According to TM, In₆Mg₂Sr (#71) (remark: doubtful: it includes the strain energy of another functional's geometry) has a formation energy of -0.12 eV/atom.
According to EV93, the (010) surface plane of NbCaBa₂O₆ (#12) (5.9 Å thick film) has a density of states within about 0.2 eV of the Fermi level of 0.936 states/eV per atom.
According to PBEsol+D3(BJ), the (110) surface plane of KCsSiH₆ (#216) (8.6 Å thick film) has an electron affinity of 1.91 eV.
At the MS1 level, a neutral Rb interstitial in RbNaHgF6 (P312) (27-atom cell, from the pure elements) (remark: doubtful: it includes the strain energy of another functional's geometry) shows a formation energy of -5.26 eV.
At the HISS level, the (110) surface plane of AgAuTa (#129) (8.1 Å thick film) (remark: doubtful: it includes the strain energy of another functional's geometry) shows a surface energy of 1.76 J/m2.
At the r2SCAN+D3(BJ) level, SrHOBr (#12) shows a volume of 20.3 Å³/atom.
According to HSE06, the (100) surface of CuIn2PSe2 (I-4m2) (8.2 Å film) has an ionization potential of 5.20 eV.
At the HSEsol level, ZnIr₃V₂ (#123) shows a theoretical band gap of 0.00 eV.
At the PBEsol level, Ag2GeS3 (Cmc21) shows a volume of 21.6 Å³/atom. When Ag2GeS3 (Cmc21) is measured, the volume is 22.06 Å³/atom (diffraction).
At the HSE06 level, neutral B on the Al site (B_Al) in AlBN₂ (#160) (52 atoms/cell) shows a mean outward shift of the defect site's first shell of neighbours of -0.195 Å and a largest shift of a host atom of 0.197 Å.
According to r2SCAN, neutral interstitial N (Nᵢ) in PdRuSi₄ (#166) (24 atoms/cell) has a largest shift of a host atom of 0.659 Å.
At the PET-OMat-S (machine-learned potential) level, a neutral vacant Hf site (Va_Hf) in Ni₉Hf₂Ca (#166) (relative to the pure elements, supercell of 36 atoms) shows a formation energy of 2.83 eV.